Simulation summary

formula, space group, theory, remark, result, expt.
A-type europia, "P3̄m1, #164", PBEsol with Hubbard-I f levels, -, "DFT+Hubbard-I bandgap, when zero or bounded by a 4f state 3.4 eV", -
SrCr₂S₄, "Imma, #74", r²SCAN, -, formation energy -1.36 eV per atom, -
CrReB, "P4/mbm, #127", r²SCAN, -, formation energy -0.29 eV per atom, -
Mn₅Rh₇Te₂, "R3̄m, #166", GGA-PBE, -, net magnetic moment μ 0.00 μB per atom, -
TlLuSe₂, "P6₃/mmc, #194", HSE, -, calculated energy gap 1.36 eV, -
LuCo₄B, "P6/mmm, #191", r²SCAN, -, density 9.75 g cm⁻³; signed distance to the hull of all other phases (positive above) 50 meV atom⁻¹; cohesive energy 5.14 eV per atom; density of states at the Fermi energy 0.59 per eV per atom, -
GdScWO₆, "P321, #150", r2SCAN+U, the magnetic order is undecided, largest atom-resolved magnetic moment 6.85 μB; μ_0M_s 0.71 T; E(lowest non-FM order) − E(FM) 0.0 meV per magnetic atom, -
LaAc₃Fe₄O₁₂, "P4₂/nmc, #137", HSE, -, V/N 12.5 Å³/atom, -
AIS, "R3̄m, #166", r2SCAN+rVV10, -, calculated Eg^dir 0.40 eV, "AgInS2 (chalcopyrite, I-42d): band gap = 1.87 eV (300 K)"
Ni₇Pd, "P4/mmm, #123", r²SCAN, -, density 9.65 g cm⁻³; signed distance to the hull of all other phases (positive above) 28 meV atom⁻¹; cohesive energy 4.56 eV per atom; density of states at the Fermi energy 1.21 per eV per atom, -
KNbS₂, "P6̄m2, #187", HSEsol, -, calculated energy gap 1.19 eV, -
LiBaLaTe3, Cmcm, GGA-PBE, -, calculated Eg^dir 1.39 eV, -
VWP₂, "P6₃/mmc, #194", r²SCAN, -, modulus of rigidity 149.6 GPa; Young's modulus E 364 GPa, -
SmPaO₄, "I4₁/amd, #141", r²SCAN, -, formation energy -3.99 eV per atom, -
LiCuSe, P4/nmm, HSE, -, net magnetic moment μ 0.00 μB per atom, -
NaSmAu₄, "F4̄3m, #216", r²SCAN, -, V/N 20.5 Å³/atom, -
nickel(II) titanate, "P1, #1", r2SCAN+U, -, net magnetic moment μ 0.13 μB per atom, "NiTiO3 (R-3): saturation moment per atom = 0.446 μB (in a saturating field, 1.5 K, pulsed-field magnetisation)"
ScHfN₂, "R3̄m, #166", r²SCAN, -, calculated energy gap 0.00 eV, -
Sr₂ZnP₂, "Cmc2₁, #36", LAK, -, net magnetic moment μ 0.00 μB per atom, -
Pb₂CuF₆, "P2₁, #4", r²SCAN, -, largest atom-resolved magnetic moment 0.74 μB; μ_0M_s 0.00 T; E(lowest non-FM order) − E(FM) -10 meV per magnetic atom, -
RbY₂H₇, "P3̄m1, #164", GGA-PBE, -, V/N 11.6 Å³/atom, -
ThPt₂P₂, "P4/nmm, #129", r²SCAN, -, V/N 17.9 Å³/atom, -
sodium selenate, "I4̄2d, #122", GGA-PBE, -, net magnetic moment μ 0.00 μB per atom, -
cobalt tetrafluoride, "P2₁/c, #14", r2SCAN+U, -, current spin polarization along the optimal direction 0.0 %; largest altermagnetic splitting between spin-up and spin-down bands 0.00 eV; average altermagnetic spin splitting 0.000 eV; stabilization energy of the best altermagnetic state over the best non-altermagnetic state -12.0 meV per magnetic atom, -